Simulation summary

Task: estimate the CHGNet 0.3.0 (machine-learned potential) result for stannite Cu2CdSnSe4 [I-42m] (+3% biaxial strain in the (001) plane).
Answer: volume 25.5 Å^3/atom
In the lab, unstrained Cu2CdSnSe4 (I-42m) shows a volume of 24.26 Å³/atom (diffraction).

Q: What does DFT-LDA give for Ti2Se3Te [P3m1] (-0.5% biaxial strain in the (0001) plane)?
A: The total density of states (TDOS) at EF is 0.474 states/eV per atom, the strain energy is 0.479 meV per atom and the average in-plane stress (tensile positive) is -0.577 GPa.

Task: estimate the PBE+D3(BJ) result for W2Mo2S7Se [Cm] (+1% strain applied along the [001] axis).
Answer: longest S bond length in the first coordination shell 2.421 angstrom and average lateral strain -0.171 %

Task: estimate the DFT-LDA result for InGa3Se2S2 [P3m1] (+1% biaxial strain in the (0001) plane).
Answer: volume 23.6 Å^3/atom

Task: estimate the PW91 result for Hf3Sn [Fm-3m] (remark: without LO-TO splitting).
Answer: top zone-centre optical mode 152 cm-1

Task: estimate the rVV10 result for CdCl2-type cobalt dichloride [R-3m] (+1.6% strain applied along the [11-20] axis).
Answer: maximum atom-resolved spin moment 2.505 Bohr magnetons, strain energy 0.881 meV per atom and applied uniaxial stress (σ > 0 for tension) 0.842 GPa
In experiments on unstrained CoCl2 (rhombohedral, R-3m), the ordered moment is 3.1 μB (for Co, neutron diffraction).

Q: What does optB88-vdW give for Ge2SbInTe5 [P3m1] (remark: doubtful: it includes the strain energy of another functional's geometry)?
A: The E_form is -0.17 eV atom⁻¹.

Q: What does GGA-PBE give for copper?
A: The C44 is 78.29 GPa, the isotropic Poisson ratio (VRH) is 0.338, the isotropic aggregate VP is 4.846 km s⁻¹, the polycrystalline transverse sound velocity is 2.395 km s⁻¹ and the Debye temperature from elastic wave velocities is 349.9 K.
Measurements on Cu (Fm-3m) find a C44 of 75.3 GPa (cubic, single crystal, 298 K, adiabatic), a Poisson's ratio of 0.35 (annealed), a longitudinal speed of sound of 4700 m/s (typical value), a transverse speed of sound of 2.325 km/s (polycrystal, 295 K) and a Debye temperature of 315 K (fcc, mean value).

Q: What does GGA-PBE give for hexagonal nickel sulphide ([11-20], [1-100] shear strain component = +3.6%)?
A: The lowest zone-center optical phonon frequency (negative if imaginary) is 69.90 cm-1.

Q: What does DFT-LDA give for a sheet of ZrSnS4 (+1.6% uniaxial strain in its plane, at right angles to a shortest lattice vector)?
A: The electron affinity χ is 6.58 eV.

Q: What does GFN1-xTB (tight binding) give for AlB4N5 [R3m]?
A: The C33 is 652.4 GPa and the C44 is 172.2 GPa.

Task: estimate the optB88-vdW result for Sn3GeSe4 [Pm].
Answer: computed band gap 0.71 eV

Task: estimate the PBE+D3(BJ) result for HfZr2TaSe8 [C2/m] ([001], [010] shear strain component = +2.4%).
Answer: strain energy 1.959 meV per atom and stress in shear 1.119 GPa

Q: What does GGA-PBEsol give for a 2D form of germanous oxide?
A: The computed band gap is 2.09 eV.

Q: What does r2SCAN+D3(BJ)-ATM give for MgZnO2 [C2/m] (at 7.5 GPa)?
A: The volume is 9.1 Å^3/atom.

Task: estimate the PBE+D4 result for Ga7P4Sb3 [Cm] (Cm-ordered, unlike-pair fraction 57%).
Answer: computed Eg^dir 0.220 eV

Q: What does GGA-PBEsol give for ScTlSe2 [R-3m] (-1.2% strain applied along the [0001] axis) (remark: doubtful: the gap is so narrow that the bands may be inverted)?
A: The directional harmonic mean hole mass ⟨1/mh*⟩⁻¹ is 0.205 m_0.

Task: estimate the revPBE result for indium monoantimonide [Pa-3].
Answer: lowest zone-center optical phonon frequency (negative if imaginary) 35.16 cm-1

Q: What does MACE-MPA-0 (machine-learned potential) give for Fe3CoMn3 [Cm] (+0.5% equibiaxial strain in (100))?
A: The volume is 10.8 Å^3/atom.

Task: estimate the TPSS result for Hf3Ti3C4 [P3m1] (at 12 GPa).
Answer: computed band gap 0.00 eV

Task: estimate the PET-OMAD-S (machine-learned potential) result for Li2Cd5 [P4/mbm].
Answer: VRH shear modulus G 12.01 GPa, modulus of elasticity (Hill average) 32.97 GPa, C11 75.32 GPa, C12 30.94 GPa, C13 24.27 GPa and C33 78.92 GPa

Q: What does DFT-LDA give for Nb2CrN3 [Immm]?
A: The average DOS within approximately ±0.2 eV of the Fermi level is 0.621 states/eV per atom, the spin polarization near the Fermi level is 35.34 % and the maximum atom-resolved spin moment is 2.200 Bohr magnetons.

Task: estimate the GGA-PBE result for a 2D form of BiSbSe2Te.
Answer: computed Eg^dir 1.175 eV

Q: What does PW91 give for Ni4PdCuSn2 [R-3m]?
A: The average DOS within approximately ±0.2 eV of the Fermi level is 0.616 states/eV per atom.